DFT results

Task: estimate the DFT (PBE) result for Ba2Sb2O5 [P21/c] (+2% biaxial strain in the (001) plane).
Answer: volume 19.0 Å³/atom

Task: estimate the SevenNet-0 (machine-learned potential) result for Al$_{5}$Y$_{2}$BN$_{8}$ [P3m1].
Answer: volume 11.9 Å³/atom

Task: estimate the GFN1-xTB (tight binding) result for rock-salt titanium nitride (under uniaxial strain of +1.5% in the [111] direction).
Answer: volume 9.2 Å³/atom
Experiment gives unstrained TiN (Fm-3m) a volume of 9.51 Å³/atom (diffraction).

Task: estimate the PET-OMat-S+D3(BJ) (machine-learned potential) result for ordered Ge$_{0.5}$Si$_{0.5}$O$_{2}$ [Cmmm] (+1% isotropic strain within the (001) plane).
Answer: volume 8.8 Å³/atom

Task: estimate the DFT (PBE) result for the Be-V-Zn compound Be$_{8}$VZn$_{4}$ [I4/mmm].
Answer: volume 10.2 Å³/atom

Q: What does DFT (PBE) give for LaFe$_{2}$P$_{2}$ (lanthanum iron phosphide) [I4/mmm]?
A: The volume is 16.0 Å³/atom.

Task: estimate the DFT (PBE) result for trigonal Cr$_{2}$NaK$_{3}$O$_{8}$.
Answer: volume 16.7 Å³/atom
In the lab, it shows a volume of 15.96 Å³/atom (diffraction).

Q: What does rev-vdW-DF2 give for PbTiCl$_{6}$ (lead titanium chloride) [R3] (+1% isotropic strain within the (0001) plane)?
A: The volume is 27.9 Å³/atom.

Q: What does DFT (PBEsol) give for CuNi$_{4}$FeS$_{8}$ (copper nickel iron sulfide) [F-43m] (under uniaxial strain of +1% in the [111] direction)?
A: The volume is 14.5 Å³/atom.

Q: What does DFT (PBE) give for the Ru-Al compound Ru$_{2}$Al$_{9}$ [P2$_{1}$/c] (at a pressure of 6 GPa)?
A: The volume is 15.6 Å³/atom.

Q: What does r2SCAN+D3(BJ) give for ReSSe [P-3m1] (+1% biaxial strain in the (0001) plane)?
A: The volume is 18.9 Å³/atom.

Q: What does LAK give for HTaO$_{3}$ [R-3c]?
A: The volume is 9.1 Å³/atom.

Q: What does DFT (PBEsol) give for GeTaCSn [P3m1] (at 2 GPa)?
A: The volume is 18.6 Å³/atom.

Q: What does PET-OMat-S+D3(BJ) (machine-learned potential) give for GaAl$_{5}$N$_{6}$ (gallium aluminum nitride) [P3m1]?
A: The volume is 10.6 Å³/atom.

Task: estimate the DFT (PBEsol) result for Zr$_{3}$Mo$_{2}$CrN$_{6}$ (zirconium molybdenum chromium nitride) [P3m1] (remark: not the ground state).
Answer: volume 10.7 Å³/atom

Q: What does DFT (PBE) give for Na$_{6}$SbBi [P-6m2] (under uniaxial strain of -0.5% in the [1-100] direction)?
A: The volume is 30.7 Å³/atom.

Task: estimate the PET-OMat-S (machine-learned potential) result for ZnHgSeTe [P3m1].
Answer: volume 30.1 Å³/atom

Task: estimate the CHGNet 0.3.0 (machine-learned potential) result for MgCd$_{3}$Zn$_{4}$O$_{8}$ (magnesium cadmium zinc oxide) [P3m1] (+0.75% isotropic strain within the (0001) plane).
Answer: volume 14.2 Å³/atom

Task: estimate the SevenNet-l3i5 (machine-learned potential) result for Ge2Sb2Se2Te3 [Cm] (+1.5% biaxial strain in the (100) plane).
Answer: volume 30.7 Å³/atom

Task: estimate the DFT (PBEsol) result for tetragonal La₂RuScO₆ [No. 123] (at 3 GPa).
Answer: volume 12.3 Å³/atom

Q: What does DFT (PBE) give for zeta phase Zn$_{13}$Fe (-2% isotropic strain within the (001) plane)?
A: The volume is 14.3 Å³/atom.
When unstrained Zn13Fe (C2/m) is measured, the volume is 14.66 Å³/atom (293 K, diffraction).

Q: What does DFT (PBE) give for cubic perovskite barium stannate?
A: The volume is 14.6 Å³/atom.
Experiment gives it a volume of 13.87 Å³/atom (diffraction).

Q: What does PET-MAD-S 1.6 (machine-learned potential) give for TaNbMoP3 [Amm2] (+1% uniaxial strain along [100])?
A: The volume is 15.4 Å³/atom.

Q: What does PET-OMAD-S (machine-learned potential) give for CdZn$_{2}$Mg$_{3}$S$_{3}$Se$_{3}$ [P31m] (under uniaxial strain of +1.2% in the [0001] direction)?
A: The volume is 23.5 Å³/atom.